Q: What does DFT (PBEsol) give for tetragonal ScCo₂Si₂ in I4/mmm?
A: The lattice constant a is 3.730 Å and the lattice constant c is 9.528 Å.

Q: What does PBE+D3(BJ) give for Ta2Pt2S5ClSe2 in P3m1 (far pair) (remark: doubtful: the cells may differ in a second way, such as a distortion that only some of them made, so their differences needn't come from the stated change)?
A: The lattice constant a is 7.006 Å and the lattice constant c is 10.91 Å.

Q: What does DFT (PBEsol) give for orthorhombic ordered Hf₀.₅Zr₀.₅N in Pmma?
A: The lattice constant a is 5.414 Å, the lattice constant b is 3.141 Å and the lattice constant c is 5.442 Å.

Task: estimate the r2SCAN+D3(BJ) result for nitrogen replacing oxygen (N_O) (6-fold site) in trigonal Mg₂H₂O₃ in P3̄m1 (1 in 12).
Answer: lattice constant a 3.071 Å, lattice constant c 7.182 Å, mean distance from the doped site to its 6 nearest neighbours 2.163 Å and change in volume per atom 2.017 %

Task: estimate the DFT (PBE) result for orthorhombic BaAg₂SnS₄ in I222.
Answer: lattice constant a 6.864 Å, lattice constant b 7.336 Å, lattice constant c 8.284 Å, density 4.777 g/cm³, mean distance to the nearest neighbour 2.556 Å and shortest distance between two atoms 2.434 Å
When it is measured, a = 6.885, b = 7.122, c = 8.136 Å (single crystal, single-crystal X-ray diffraction, on the paper's own axes) and the density is 4.99 g/cm³ (orthorhombic, single crystal, X-ray density).

Q: What does PBE+D3(BJ) give for trigonal ZrTiSn₂S₈ in P3m1?
A: The lattice constant a is 3.592 Å and the lattice constant c is 22.86 Å.

Q: What does DFT (PBEsol) give for Ni2GeSi in Pmm2?
A: The lattice constant a is 3.157 Å, the lattice constant b is 3.225 Å, the lattice constant c is 4.756 Å, the density is 7.482 g/cm³, the mean distance to the nearest neighbour is 2.343 Å and the shortest distance between two atoms is 2.313 Å.

Q: What does DFT (PBE) give for As substituting for S in α-MnS in Fm-3m (1 in 16) (remark: not the ground state)?
A: The lattice constant a is 5.090 Å, the mean distance from the doped site to its 6 nearest neighbours is 2.572 Å and the change in volume per atom is -0.829 %.

Q: What does PBE+D3(BJ) give for hexagonal WVS₂Se₂ in P6̄m2?
A: The lattice constant a is 3.207 Å and the lattice constant c is 12.30 Å.

Task: estimate the DFT (PBEsol) result for orthorhombic ScTaH₂ in Pmmm.
Answer: lattice constant a 3.021 Å, lattice constant b 3.024 Å and lattice constant c 4.882 Å

Q: What does DFT (r2SCAN) give for barium replacing sodium (Ba_Na) (11-fold site) in tetragonal Na₅Cd₂As₃ in I4/mmm (20% Ba)?
A: The lattice constant a is 4.971 Å, the lattice constant c is 21.51 Å, the mean distance from the doped site to its 11 nearest neighbours is 3.409 Å and the change in volume per atom is 13.25 %.

Q: What does r2SCAN+D3(BJ) give for P substituting for S (site 2 of 3) in WMo3S3Se5 in P3m1 (1 in 9)?
A: The lattice constant a is 3.258 Å, the lattice constant c is 25.28 Å, the mean distance from the doped site to its 3 nearest neighbours is 2.403 Å and the change in volume per atom is -0.526 %.

Q: What does DFT (r2SCAN) give for orthorhombic ordered InP₀.₂₅Sb₀.₇₅ in Amm2?
A: The lattice constant a is 4.517 Å, the lattice constant b is 9.053 Å, the lattice constant c is 12.81 Å, the density is 5.426 g/cm³, the mean distance to the nearest neighbour is 2.706 Å and the mean distance from P to its 4 nearest neighbours is 2.646 Å.

Q: What does DFT (r2SCAN) give for zinc replacing aluminum (Zn_Al) (site 2 of 2) in orthorhombic InAl₂N₃ in Cmc2₁ (1 in 8)?
A: The lattice constant a is 3.233 Å, the lattice constant b is 17.29 Å, the lattice constant c is 5.175 Å, the mean distance from the doped site to its 4 nearest neighbours is 2.018 Å and the change in volume per atom is 1.259 %.

Q: What does DFT (PBEsol) give for tetragonal Na₂Zn₂AsSb in P4mm?
A: The lattice constant a is 4.257 Å and the lattice constant c is 7.251 Å.

Q: What does DFT (PBE) give for vanadium replacing tungsten in tetragonal ordered W₀.₅Mo₀.₅O₃ in P4mm (1 in 4)?
A: The lattice constant a is 5.296 Å, the lattice constant c is 4.128 Å, the mean distance from the doped site to its 5 nearest neighbours is 1.834 Å and the change in volume per atom is 0.180 %.

Q: What does DFT (PBEsol) give for silicon replacing gallium (Si_Ga) in trigonal GaAlB₂N₄ in P3m1 (1 in 4)?
A: The lattice constant a is 2.842 Å, the lattice constant c is 9.459 Å, the mean distance from the doped site to its 4 nearest neighbours is 1.750 Å and the change in volume per atom is -1.330 %.

Q: What does DFT (r2SCAN) give for orthorhombic RuB₂?
A: The lattice constant a is 2.867 Å, the lattice constant b is 4.643 Å and the lattice constant c is 4.039 Å.
Experimentally, RuB2 (Pmmn) has a = 2.866 Å (powder XRD, on the paper's own axes).

Task: estimate the DFT (PBEsol) result for hexagonal BaReO₃ in P6₃/mmc.
Answer: lattice constant a 5.670 Å, lattice constant c 5.294 Å, density 8.370 g/cm³, mean distance to the nearest neighbour 2.172 Å and mean distance from Re to its 6 nearest neighbours 2.006 Å

Q: What does rev-vdW-DF2 give for trigonal ordered MoSe₀.₅Te₁.₅ in P3̄m1?
A: The lattice constant a is 3.476 Å and the lattice constant c is 27.63 Å.

Q: What does DFT (PBE) give for zinc replacing aluminum (Zn_Al) in triclinic Ga₃AlPAs₃ in P1 (1 in 4)?
A: The lattice constant a is 4.009 Å, the lattice constant b is 6.966 Å, the lattice constant c is 6.954 Å, the mean distance from the doped site to its 4 nearest neighbours is 2.435 Å and the change in volume per atom is -0.204 %.

Task: estimate the PBE+D3(BJ) result for trigonal ordered MoS₁.₇₅Se₀.₂₅ in P3m1.
Answer: lattice constant a 3.163 Å and lattice constant c 24.30 Å

Q: What does DFT (PBE) give for O substituting for N (next to 3 In and 3 Sc) in YScIn2N4 in R-3m (1 in 16)?
A: The lattice constant a is 3.361 Å, the lattice constant c is 32.18 Å, the mean distance from the doped site to its 6 nearest neighbours is 2.393 Å and the change in volume per atom is 0.429 %.

Q: What does DFT (PBEsol) give for Si substituting for Ga (site 4 of 7) in Ga7AlP3As5 in Pm (7.14% Si)?
A: The lattice constant a is 6.830 Å, the lattice constant b is 3.963 Å, the lattice constant c is 13.05 Å, the mean distance from the doped site to its 4 nearest neighbours is 2.400 Å and the change in volume per atom is 0.276 %.